Calculated properties

Neutral selenium on the hafnium site (Se_Hf) in trigonal HfPtSe2Te2 (space group P-3m1) (simulation box of 24 atoms) was studied in r2SCAN+rVV10, where its mean outward shift of the defect site's first shell of neighbours equals -0.011 Å and its largest shift of a host atom equals 0.017 Å.
Within vdW-DF3-opt1, tetragonal TaCu (001) (space group P4/nmm) (15.1 Å thick layer) is found to have a density of states within about 0.2 eV of the Fermi level of 1.026 states/eV per atom.
Within MS-PBEl, niobium replacing iron (Nb_Fe) (site 2 of 2) in orthorhombic FeSi2 (substitution level 1/16) (remark: doubtful) is found to have a calculated widest gap near the Fermi level of 0.447 eV. Measurements on undoped FeSi2 (β, Cmce) find a band gap of 0.85 eV (direct, approximate).
Within HSE12s, monoclinic CoTe2 (space group C2/m) is found to have a calculated band gap of 0.0 eV. In experiments on CoTe2 (Pnnm), the band gap is 0 eV (a metal, no gap).
Within PBEsol+DMFT, monoclinic W2V2S2Te5Se (space group Cm) is found to have a largest lasting moment of a d shell in the paramagnet of 0.363 μB, a largest instantaneous moment of a d shell of 1.888 μB and a mass enhancement of the quasiparticles of 1.197.
orthorhombic Pd2B (110) (space group Pnnm) (10.4 Å thick layer) was studied in hybrid DFT (HSE06) (remark: doubtful: it includes the strain energy of another functional's geometry), where its surface energy equals 1.3 J/m2.
Nitrogen replacing oxygen (N_O) in infinite-layer BaCuO2 (substitution level 1/16) was studied in DFT (r2SCAN), where its lattice constant a equals 3.964 Å, its lattice constant c equals 3.853 Å, its mean distance from the doped site to its 2 nearest neighbours equals 1.906 Å and its change in volume per atom equals 0.452 %.
Within DFT-PBEsol, tetragonal Ta4NbC5 (space group I4/m) is found to have a volume of 11 Å³/atom.
Lanthanum replacing scandium (La_Sc) in hexagonal ScNbC2 (space group P6_3/mmc) (substitution level 1/8) was studied in DFT (r2SCAN), where its density of states within about 0.4 eV of the Fermi level equals 0.278 states/eV per atom.
trigonal CsGaBiH (11-20) (space group P3m1) (13.6 Å thick layer) was studied in HISS, where its calculated band gap equals 1.7 eV.
A film with its surfaces parallel to the (11-20) planes of HfN (about 8 Å thick, with molybdenum in place of the outermost hafnium) was studied in hybrid DFT (HSE06), where its work function equals 4.3 eV.
Rhenium replacing zirconium (Re_Zr) in tetragonal BaZrO3 (space group I4/mcm) (substitution level 1/6) was studied in hybrid DFT (HSE06) (remark: doubtful), where its calculated widest gap near the Fermi level equals 1.666 eV. Experiment gives undoped BaZrO3 (Pm-3m) a band gap of 4.93 eV (powder, diffuse reflectance).
TaZn3 (space group P4/mmm) was studied in DFT (LDA), where its density of states within about 0.4 eV of the Fermi level equals 0.265 states/eV per atom.
BaSrPtZn (space group R3m) was studied in DFT (r2SCAN), where its lattice constant a equals 4.473 Å, its lattice constant c equals 24.50 Å, its density equals 5.697 g/cm³, its mean distance to the nearest neighbour equals 2.937 Å and its shortest distance between two atoms equals 2.582 Å.
Ti substituting for Zr (next to 2 N and 2 Ru) in Zr4RuN2 (space group Cmcm) (1 in 16) was studied in DFT-PBEsol (remark: doubtful: it relaxed to a cell whose proportions differ from the given one's by over 8%), where its substitution energy equals 0.3 eV.
tetragonal CrFe2Pt9 (space group P4/mmm) was studied in DFT-PBEsol, where its volume equals 14 Å³/atom.